DFT results

Task: estimate the PET-OMAD-S (machine-learned potential) result for NaYAs$_{2}$O$_{7}$ in C2, No. 5 (-1% uniaxial strain along [100]).
Answer: volume per atom 14.6 Å³/atom

Q: What does BEEF-vdW give for the Ca-Y-Rh compound CaYRh$_{2}$ in Cmmm, No. 65?
A: The volume per atom is 20.6 Å³/atom.

Q: What does PET-OMat-S (machine-learned potential) give for CaWO4 in I41/a?
A: The volume per atom is 13.6 Å³/atom.
Experiment gives it a volume of 13.02 Å³/atom (298 K, diffraction).

Task: estimate the DFT-LDA result for PbZn4Se5 in Imm2.
Answer: volume per atom 24.1 Å³/atom

Task: estimate the MS-B86bl result for the Hf-Zr-Mo-Rh compound HfZrMoRh in P4mm, No. 99.
Answer: volume per atom 17.7 Å³/atom

Q: What does EAM (force field) give for WNi3 in I4/mmm?
A: The volume per atom is 11.8 Å³/atom.

Q: What does HSE06 hybrid DFT give for Ga$_{5}$AlAs$_{2}$Sb$_{4}$ in P3m1, No. 156?
A: The volume per atom is 27.0 Å³/atom.

Q: What does BLYP give for the Sr-Ir-Au compound Sr$_{4}$IrAu in P4/mmm, No. 123?
A: The volume per atom is 35.5 Å³/atom.

Q: What does optPBE-vdW give for 4H-ZnS in P6$_{3}$mc, No. 186 (at 7.5 GPa)?
A: The volume per atom is 18.7 Å³/atom.
Experiment gives ZnS (4-layer polytype, P63mc) at ambient pressure a volume of 19.81 Å³/atom (diffraction).

Task: estimate the HSE06 hybrid DFT result for In$_{2}$Ga$_{2}$AsSbP$_{2}$ in Pm, No. 6 (at 2 GPa).
Answer: volume per atom 24.9 Å³/atom

Task: estimate the SG4 result for IrPtSn4 in P4/mmm (+1.6% biaxial strain in the (001) plane).
Answer: volume per atom 22.0 Å³/atom

Task: estimate the PET-OMAD-S (machine-learned potential) result for IrRh$_{2}$Te$_{3}$S$_{6}$ in C2/m, No. 12.
Answer: volume per atom 20.8 Å³/atom

Task: estimate the BEEF-vdW result for Te$_{2}$O$_{3}$F$_{2}$ in P-1, No. 2.
Answer: volume per atom 16.4 Å³/atom

Task: estimate the BEEF-vdW result for the Mg-Sc-Zn-Ni compound Mg$_{4}$Sc$_{4}$ZnNi in Cmmm, No. 65.
Answer: volume per atom 20.9 Å³/atom

Task: estimate the rMS-RPBEl result for KBe$_{2}$BO$_{3}$F$_{2}$ in R32, No. 155 (remark: doubtful: it relaxed to a cell whose proportions differ from the given one's by over 8%).
Answer: volume per atom 13.0 Å³/atom
Experiment gives it a volume of 11.78 Å³/atom (diffraction).

Task: estimate the r2SCAN meta-GGA result for In$_{3}$PAs$_{2}$ in Imm2, No. 44.
Answer: volume per atom 27.5 Å³/atom